Computed values

r2SCAN+rVV10 gives Mn1 P1 S4 (space group No. 12) a largest atomic moment of 3.68 μB, a magnetisation of 0.38 T, a size of the spin polarisation at Fermi level of 100 % and a lead of parallel spins over the best other order of 11 meV per magnetic atom. r2SCAN meta-GGA gives Ba4 Cu2 Fe2 O9 (space group No. 5) a largest atomic moment of 3.43 μB, a magnetisation of 0.00 T and a lead of parallel spins over the best other order of -364.6 meV per magnetic atom. r2SCAN+U predicts that F6 Hf1 Mn1 (space group No. 63) (remark: the magnetic order is undecided) has a largest atomic moment of 4.26 μB, a magnetisation of 0.00 T and a lead of parallel spins over the best other order of -0.1 meV per magnetic atom. r2SCAN meta-GGA predicts that Co5 Ni3 (space group No. 194) has a largest atomic moment of 2.02 μB, a magnetisation of 1.56 T, a size of the spin polarisation at Fermi level of 74 % and a lead of parallel spins over the best other order of 111 meV per magnetic atom. r2SCAN+U predicts that F4 Mn1 Ni1 (space group No. 14) has a largest atomic moment of 4.24 μB, a magnetisation of 0.00 T and a lead of parallel spins over the best other order of -23 meV per magnetic atom. r2SCAN meta-GGA gives orthorhombic EuNbO3 (remark: the magnetic order is undecided) a largest atomic moment of 6.72 μB, a magnetisation of 1.23 T, a size of the spin polarisation at Fermi level of 7 % and a lead of parallel spins over the best other order of 2 meV per magnetic atom. r2SCAN+U gives Cr2 F6 Li1 (space group No. 131) (remark: the magnetic order is undecided) a largest atomic moment of 2.82 μB and a magnetisation of 0.00 T. r2SCAN meta-GGA gives Pa1 Tl3 (space group No. 221) a largest atomic moment of 1.46 μB, a magnetisation of 0.00 T, a size of the spin polarisation at Fermi level of 0.0 % and a lead of parallel spins over the best other order of -63 meV per magnetic atom. r2SCAN meta-GGA gives BaNi3O6 (space group C2/m) a largest atomic moment of 1.60 μB, a magnetisation of 0.00 T and a lead of parallel spins over the best other order of -7 meV per magnetic atom. r2SCAN meta-GGA gives Cr1 Ni3 Si1 Ti1 (space group No. 160) a largest atomic moment of 3.21 μB, a magnetisation of 0.00 T, a size of the spin polarisation at Fermi level of 0.0 % and a lead of parallel spins over the best other order of -38 meV per magnetic atom. r2SCAN+rVV10 gives Cr6 Cs4 S7 (space group No. 187) a largest atomic moment of 3.05 μB, a magnetisation of 0.00 T and a lead of parallel spins over the best other order of -355 meV per magnetic atom. r2SCAN+rVV10 gives rhombohedral La2NiMnO6 (space group No. 148) a largest atomic moment of 2.62 μB, a magnetisation of 0.51 T and a lead of parallel spins over the best other order of 27.9 meV per magnetic atom. Experiment gives La2NiMnO6 (P21/c) a saturation moment per atom of 0.439 μB (polycrystal, 5 K, magnetization up to 5 T). Experiment gives La2NiMnO6 (double perovskite) an ordered moment of 3 μB (ceramic, for Mn, neutron diffraction). r2SCAN+rVV10 predicts that Ac1 Fe2 La1 O6 (space group No. 148) has a largest atomic moment of 3.79 μB, a magnetisation of 0.00 T and a lead of parallel spins over the best other order of -336 meV per magnetic atom. r2SCAN+U gives MnWF5 (space group Cm) a largest atomic moment of 4.13 μB, a magnetisation of 0.00 T and a lead of parallel spins over the best other order of -15.3 meV per magnetic atom. r2SCAN+rVV10 predicts that Fe2 Ga2 S5 (space group No. 194) has a largest atomic moment of 3.39 μB, a magnetisation of 0.00 T and a lead of parallel spins over the best other order of -95 meV per magnetic atom. r2SCAN meta-GGA gives O13 Sb4 Tl4 (space group No. 216) (remark: the magnetic order is undecided) a largest atomic moment of 0.51 μB, a magnetisation of 0.08 T and a size of the spin polarisation at Fermi level of 16 %. r2SCAN+rVV10 predicts that Cl2 Pd1 (space group No. 137) has a largest atomic moment of 1.09 μB, a magnetisation of 0.00 T and a lead of parallel spins over the best other order of -19 meV per magnetic atom. r2SCAN+U predicts that CrF2 (space group I4/mcm) has a largest atomic moment of 2.88 μB, a magnetisation of 0.00 T and a lead of parallel spins over the best other order of -130.1 meV per magnetic atom. Measurements on CrF2 (P21/c) find an ordered moment of 3.96 μB (for Cr, 4.2 K). r2SCAN+U gives Al2 O4 V1 (space group No. 65) a largest atomic moment of 2.02 μB, a magnetisation of 0.00 T, a size of the spin polarisation at Fermi level of 0.0 % and a lead of parallel spins over the best other order of -109 meV per magnetic atom. r2SCAN meta-GGA predicts that Be2 Mn1 (space group No. 227) has a largest atomic moment of 3.08 μB, a magnetisation of 0.00 T, a size of the spin polarisation at Fermi level of 0.0 % and a lead of parallel spins over the best other order of -206 meV per magnetic atom. r2SCAN meta-GGA predicts that Cr1 Se3 Sm1 (space group No. 62) (remark: 4f moments left out) has a largest atomic moment of 2.89 μB, a magnetisation of 0.00 T and a lead of parallel spins over the best other order of -14.4 meV per magnetic atom. r2SCAN+U gives F6 Os1 V1 (space group No. 148) a largest atomic moment of 2.01 μB, a magnetisation of 0.11 T and a size of the spin polarisation at Fermi level of 100 %. r2SCAN+U gives Fe1 Li1 O6 Se2 (space group No. 122) a largest atomic moment of 4.02 μB, a magnetisation of 0.00 T and a lead of parallel spins over the best other order of -14 meV per magnetic atom. r2SCAN meta-GGA predicts that Li2 O8 Rh3 Y1 (space group No. 166) (remark: the magnetic order is undecided) has a largest atomic moment of 0.21 μB, a magnetisation of 0.00 T, a size of the spin polarisation at Fermi level of 2 % and a lead of parallel spins over the best other order of 1 meV per magnetic atom.